Computed values

| Compound | Space group | System | Method | Remark | Result | expt. |
|---|---|---|---|---|---|---|
| SnGeSTe | Pmn2₁ | - | rVV10 | - | formation energy -0.34 eV/atom | - |
| Ag₃AsSe₄ | P4̄3m | - | DFT-PBEsol | - | V/N 25.3 Å³ per atom | - |
| Pt4NbV3 | I4/mmm | - | DFT-PBEsol | - | V/N 14.3 Å³ per atom | - |
| In₂Se | P3̄m1 | -0.5% biaxial strain parallel to (112̄0) | DFT-PBEsol | - | electronic density of states near the Fermi level (within about 0.2 eV) 0.311 states/eV per atom; mean carrier speed at the Fermi energy 9.130 10⁵ m/s; strain energy 0.337 meV/atom; direction-averaged in-plane stress σ_ip (positive for tension) -0.385 GPa | - |
| Co₆Zn₃Sn₂Pb | Immm | - | MACE-MPA-0 (machine-learned potential) | - | bulk elastic modulus 142 GPa | - |
| Na₃IF₂ | P3̄m1 | - | B1WC | - | V/N 18.6 Å³ per atom | - |
| Rb₂Ga₂Br₅Cl | P1 | - | r2SCAN+D3(BJ)-ATM | - | conduction-band effective mass 0.77 m_0 | - |
| CaFe2Si2 | I4/mmm | -1% uniaxial strain along [100] | DFT-HSE06 | doubtful; without LO-TO splitting | highest Γ-point phonon frequency 361 cm⁻¹ | - |
| TiMo₅Sb₂ | P4̄m2 | - | DFT-PBEsol | without LO-TO splitting | highest Γ-point phonon frequency 292 cm⁻¹ | - |
| MoCoAl5 | P4/mmm | - | DFT-PBEsol | - | formation energy -0.27 eV/atom | - |
| LaTaN2O | Pmc21 | - | DFT-PBEsol | - | conduction-band effective mass 0.51 m_0 | - |
| Ti3Ag5 | Amm2 | - | DFT-r2SCAN | - | average distance from Ag to its 12 nearest neighbors 2.895 Å | - |
| Mg₂ZrLi | P4/mmm | at the lattice parameters of Mg₂ZrCu | mBEEF | - | electronic density of states near the Fermi level (within about 0.2 eV) 0.788 states/eV per atom; mean carrier speed at the Fermi energy 4.359 10⁵ m/s | - |
| NaSbSe₂ | R3̄m | - | DFT-r2SCAN | - | lowest optical phonon frequency at Γ (imaginary shown as negative) 48.15 cm⁻¹ | - |
| Ba₂LaNbO₆ | C2/m | +2% uniaxial deformation along [010] | DFT-r2SCAN | without LO-TO splitting | highest Γ-point phonon frequency 758 cm⁻¹ | - |
| orthorhombic InVO₄ | - | under +2.25% shear between [010] and [001] | evGW0@r2SCAN | - | computed min. direct gap 5.968 eV | - |
| spinel Ni₂GeO₄ | - | -2% biaxial strain parallel to (001) | r2SCAN+rVV10 | - | maximum local spin moment 1.669 μ_B; strain energy 8.509 meV/atom; direction-averaged in-plane stress σ_ip (positive for tension) -7.117 GPa | unstrained Ni2GeO4 (spinel, Fd-3m): ordered moment = 2.2 μB (for Ni, neutron diffraction) |
| PbCd₃Se₃S | Cm | - | DSH | - | computed band gap 2.38 eV | - |
| K₂ScTlI₆ | R3 | - | DFT-r2SCAN | - | ε_s 9.5 | - |
| Ba₂RhPd | R3m | +1.5% uniaxial deformation along [11̄00] | DFT-r2SCAN | - | V/N 38.2 Å³ per atom | - |
| ScCuIn | P6₃/mmc | - | DFT-PBEsol | - | length of lattice vector a 4.482 Å; c-axis lattice parameter 6.262 Å; volumetric mass density 6.807 g cm⁻³; average nearest-neighbor distance 2.733 Å | - |
| B₂NP | P4̄m2 | - | DFT (LDA) | doubtful: it includes the strain energy of another functional's geometry | formation energy -0.46 eV/atom | - |
| La₂Rh | R3̄m | -0.8% biaxial strain parallel to (0001) | rMGGAC | - | electronic density of states near the Fermi level (within about 0.2 eV) 1.016 states/eV per atom; mean carrier speed at the Fermi energy 3.449 10⁵ m/s | - |
| Cs₂CaZn₂Se₃S | Cm | - | PBEsol+D3(BJ) | - | computed min. direct gap 1.839 eV | - |
| VTaCSe₂ | P3m1 | +1.5% biaxial strain parallel to (112̄0) | r2SCAN+D3(BJ) | - | length of lattice vector a 3.258 Å; c-axis lattice parameter 9.003 Å; volumetric mass density 8.138 g cm⁻³; average nearest-neighbor distance 2.311 Å; d_min(Se–first shell) 2.504 Å; distance from Se to its farthest first-shell neighbor 2.606 Å | - |
| VPd₂ | Cmcm | - | DFT-HSE06 | doubtful | V/N 15.1 Å³ per atom | VPd2 (Immm): volume = 14.18 Å³/atom (diffraction) |
| SiCN₂ | Pmn2₁ | +1% biaxial strain parallel to (001) | DD-r2SCANH | - | computed min. direct gap 3.978 eV | - |
| NbCd₂Ag | P4/mmm | - | PET-OMAD-S (machine-learned potential) | - | elastic modulus C44 67.60 GPa; Poisson's ratio ν_H in the Hill approximation 0.370; aggregate compressional wave velocity V_P 3.898 km/s; polycrystalline shear wave velocity 1.769 km/s; elastic-constant Debye temperature T_D 226.4 K | - |
| Ca₃MgF₈ | Immm | at the lattice parameters of MgCd₃F₈ | DFT-PBEsol | - | lowest optical phonon frequency at Γ (imaginary shown as negative) 33.21 cm⁻¹; mean high-frequency relative permittivity 2.137; polarization-averaged long-wavelength refractive index 1.462 | - |
| YAs₂P | Pm | - | PET-OMat-S (machine-learned potential) | - | bulk elastic modulus 68 GPa | - |
| CaMgO2 | Pmmn | +1.6% biaxial strain in the (001) plane | r2SCAN+D3(BJ)-ATM | - | lowest optical phonon frequency at Γ (imaginary shown as negative) -26.66 cm⁻¹; mean high-frequency relative permittivity 3.375; polarization-averaged long-wavelength refractive index 1.837 | - |
| Ni₄ZnAs₃ | P6̄m2 | - | HSE12s+SOC | - | electronic density of states near the Fermi level (within about 0.2 eV) 0.401 states/eV per atom | - |